Q: What does PBE+D3(BJ) give for In3GaSe2S2 [P3m1] (-3% biaxial strain in the (0001) plane, other dimensions held) (remark: without LO-TO splitting)?
A: The highest optical phonon frequency at Γ is 305 cm⁻¹.

Task: estimate the DFT-LDA result for alpha-beryllium iodide.
Answer: theoretical direct gap E$_g$,dir 3.556 eV

Q: What does PET-OMat-S (machine-learned potential) give for In$_2$AlP$_3$ [P3m1] (+2% biaxial strain in the (11-20) plane, other dimensions held)?
A: The strain energy per atom is 9.243 meV/atom and the average of the two in-plane principal stresses (tension taken as positive) is 2.904 GPa.

Q: What does vdW-DF2 give for palladium [Fm-3m]?
A: The electronic DOS in a window of about ±0.2 eV centered on the Fermi energy is 2.431 states/eV per atom, the mean magnitude of the group velocity on the Fermi surface is 2.375 10⁵ m/s, the modulus of rigidity (Hill average) is 25.13 GPa, the modulus of elasticity (Hill average) is 70.22 GPa, the elastic stiffness coefficient c$_{11}$ is 127.5 GPa and the elastic stiffness coefficient c$_{12}$ is 107.0 GPa.
Experimentally, it has a shear modulus of 43 GPa (polycrystal, 298 K, coarse-grained, ultrasonic), a Young's modulus of 117 GPa (fcc), a C11 of 234.1 GPa (0 K, low-temperature limit) and a C12 of 176.04 GPa (single crystal, 300 K).